According to DFT (PBE), ferroelectric caesium dihydrogen phosphate has an atomic volume of 15.7 Å³ per atom. Experiment gives it a volume of 14.64 Å³/atom (diffraction).
According to r2SCAN+rVV10, NbAgCs2S4 [I-4, #82] has an atomic volume of 31.4 Å³ per atom. When NbAgCs2S4 (Fddd) is measured, the volume is 32.21 Å³/atom (diffraction).